Computed values

Crystal, Space group, Case, Method, Remark, Result, observed
orthorhombic WTiO4, No. 44, -, HSE12, -, volume 16 Å³/atom, -
W3TiN4, Pm, -, r²SCAN, -, density 11.87 g/cm³; mean distance to the nearest neighbour 1.994 Å; lattice constant a 5.500 Å; lattice constant b 3.040 Å; lattice constant c 5.562 Å; β of the conventional cell 99.70 °, -
monoclinic MoVC, No. 11, -, HSE, -, formation energy -0.4 eV/atom, -
orthorhombic palladium monosilicide, -, uniaxial [001] strain of -1.2%, PBEsol+DMFT, -, largest lasting moment of a d shell in the paramagnet 0.014 μB; largest instantaneous moment of a d shell 0.780 μB; mass enhancement of the quasiparticles 1.014, -
V2Pd8NiRu, C2/m, "+2.4% uniaxial strain along [010], other dimensions held", HISS, -, calculated band gap 0.0 eV, -
tetragonal Y2AsN, No. 123, under an applied pressure of 10 GPa, WC, -, lowest optical phonon at the zone centre (negative if imaginary) -136.5 cm⁻¹, -
tetragonal ScPtRhZn, No. 119, -, HSE, -, calculated band gap 0.0 eV, -
monoclinic BaHfSb2O8, No. 12, -, MACE-MPA-0 (machine-learned potential), -, shear modulus (Hill average) 24.12 GPa; Young's modulus (Hill average) 60.47 GPa; Poisson's ratio (Hill average) 0.254; longitudinal speed of sound in a polycrystal 3.740 km/s; transverse speed of sound in a polycrystal 2.149 km/s; elastic Debye temperature 270.1 K, -
PdSeO3, P21/m, -1.6% biaxial strain in the (001) plane, rVV10, -, "energy relative to the unstrained cell 0.528 meV/atom; mean in-plane stress, positive in tension -0.355 GPa", -
orthorhombic Sc2AsSe, No. 59, -, GGA-PBEsol, -, formation energy -1.6 eV/atom, -
cubic Au3NbSe4, No. 215, -, PBEsol+DMFT, -, largest lasting moment of a d shell in the paramagnet 0.019 μB; largest instantaneous moment of a d shell 1.698 μB, -
tetragonal Cs2MgPbTe4, No. 121, -, PET-OMat-S (machine-learned potential), -, shear modulus (Hill average) 4.93 GPa; Young's modulus (Hill average) 13.11 GPa; elastic constant C11 21.70 GPa; elastic constant C12 8.67 GPa; elastic constant C13 5.26 GPa; elastic constant C33 35.70 GPa, -
tetragonal Sr2SSe, No. 123, -, GGA-PBEsol, -, formation energy -2.1 eV/atom, -
hexagonal MnAl5, No. 189, "+1.5% biaxial strain in (0001), no Poisson relaxation", r²SCAN, -, "energy relative to the unstrained cell 6.282 meV/atom; mean in-plane stress, positive in tension 4.556 GPa", -
tetragonal YPtP2, No. 119, -, SevenNet-0 (machine-learned potential), -, shear modulus (Hill average) 23.51 GPa; Young's modulus (Hill average) 66.18 GPa; elastic constant C11 158.8 GPa; elastic constant C12 79.60 GPa; elastic constant C13 109.3 GPa; elastic constant C33 176.9 GPa, -
hexagonal TaPtGa, No. 194, -, MS0, -, density of states within about 0.2 eV of the Fermi level 0.626 states/eV per atom, -
trigonal SrMgAu2Sn2, No. 164, at the lattice parameters of SrMgAu2Ga2, r²SCAN, -, calculated band gap 0.0 eV, -
LaAlSn2, P-3m1, -, PET-MAD-S 1.6 (machine-learned potential), -, elastic constant C44 22.29 GPa; Poisson's ratio (Hill average) 0.349; longitudinal speed of sound in a polycrystal 3.808 km/s; transverse speed of sound in a polycrystal 1.835 km/s; elastic Debye temperature 201.9 K, -
W2TiCr3, Amm2, -, r2SCAN+rVV10, -, density of states within about 0.2 eV of the Fermi level 0.528 states/eV per atom, -
WMoSSe3, P3m1, -, HSE06+D3(BJ), -, calculated smallest direct gap 1.526 eV, -
monoclinic MoSSe, No. 8, -, r2SCAN+D3(BJ), -, lattice constant a 12.81 Å; lattice constant b 3.237 Å; lattice constant c 5.592 Å; density 5.973 g/cm³; mean distance to the nearest neighbour 2.438 Å; β of the conventional cell 97.07 °, -
Mg2CdP2, P3m1, -, TASK, -, electron effective mass 0.30 m_e, -
orthorhombic Cd2HgS2Te, No. 44, -, PET-OMat-S (machine-learned potential), -, lowest optical phonon at the zone centre (negative if imaginary) 26.71 cm⁻¹, -
MgZn3S2Te2, R3m, -, r2SCAN+SOC, -, electron effective mass 0.18 m_e, -
Cs5H3F2, C2/m, "+2.4% biaxial strain in the (001) plane, other dimensions held", PBE0-1/3, -, calculated band gap 5.2 eV, -
tetragonal K2BaS2, No. 139, -, BEEF-vdW, doubtful: the cell is unstable against strain in DFT, elastic constant C11 52.26 GPa; elastic constant C12 7.33 GPa; elastic constant C13 7.59 GPa; elastic constant C33 70.67 GPa; elastic constant C44 -42.04 GPa, -
tetragonal AgAlSiSe4, No. 82, uniaxial [001] strain of -1%, GGA-PBEsol, without LO-TO splitting, highest zone-center phonon 413 cm-1, -
orthorhombic Mo5Sn, No. 65, -, DFT-LDA, doubtful: it includes the strain energy of another functional's geometry, formation energy 0.1 eV/atom, -
greenockite (cadmium monosulfide), -, uniaxial [1-100] strain of -1.5%, HISS+SOC, -, calculated band gap 2.6 eV, unstrained CdS (P63mc): band gap 2.42 eV
TiIn3, I4/mmm, -, HSE12s, -, elastic constant C13 45.12 GPa; elastic constant C33 142.1 GPa; elastic constant C44 41.68 GPa; Poisson's ratio (Hill average) 0.274; longitudinal speed of sound in a polycrystal 4.306 km/s; transverse speed of sound in a polycrystal 2.403 km/s, -
trigonal GaAlBP3, No. 156, -, r²SCAN, -, volume 17 Å³/atom, -
Pb5S2Te3, C2/m, -, GGA-PBEsol, doubtful: it relaxed to a cell whose proportions differ from the given one's by over 8%, volume 30 Å³/atom, -